trigonal Co2AlSi2 (space group P-3m1, No. 164), +1.5% biaxial (10-10) strain at constant perpendicular cell length; HSE12s (remark: without LO-TO splitting); highest optical phonon frequency at Γ: 410 cm⁻¹
orthorhombic InAuSb2 (space group Pmm2, No. 25); HSE12s+SOC (remark: doubtful: the cells may differ in a second way, such as a distortion that only some of them made, so their differences needn't come from the stated change; without LO-TO splitting); highest optical phonon frequency at Γ: 141 cm⁻¹
tetragonal LaY2TiO (space group P4/mmm, No. 123); hybrid DFT (HSE06) (remark: doubtful: it includes the strain energy of another functional's geometry); formation energy per atom: -1.00 eV/atom
MnP-type platinum monogermanide (space group Pnma, No. 62), +0.75% isotropic strain within the (100) plane; DFT-PBEsol (remark: without LO-TO splitting); highest optical phonon frequency at Γ: 249 cm⁻¹
hexagonal cesium vanadium trichloride; DFT (LDA) (remark: not the ground state); total magnetic moment per atom: 0.48 μB/atom
trigonal Al6AsN5 (space group P31m, No. 157); HSE06+BSE; RI at 589 nm (incl. excitons): 2.501
trigonal LiScS2 (space group P-3m1, No. 164); DFT (r2SCAN); lattice parameter a: 3.654 Å; lattice parameter c: 6.235 Å; density ρ: 2.672 g/cc; nearest-neighbor distance averaged over all atoms: 2.604 Å
Sc6InYN8 (space group R3m); SCAN; calculated bandgap: 0.60 eV
Ag3Sn (space group I4/mmm); optB88-vdW; volume per atom: 20.1 A^3/atom; vs measured: Ag3Sn (Pmmn): volume 18.49 Å³/atom (diffraction)
tetragonal Ge2HfO4 (space group P42/mbc, No. 135); MACE-MPA-0 (machine-learned potential) (remark: without LO-TO splitting); highest optical phonon frequency at Γ: 605 cm⁻¹
tetragonal La3Si2N3O4 (space group I-4m2, No. 119); DFT (LDA) (remark: doubtful: it includes the strain energy of another functional's geometry); formation energy per atom: -2.63 eV/atom
monoclinic TiTaCu2 (space group P2/m, No. 10); DFT-PBEsol; isotropic aggregate V_S: 1.859 km/s; Debye temperature derived from elastic moduli: 257.4 K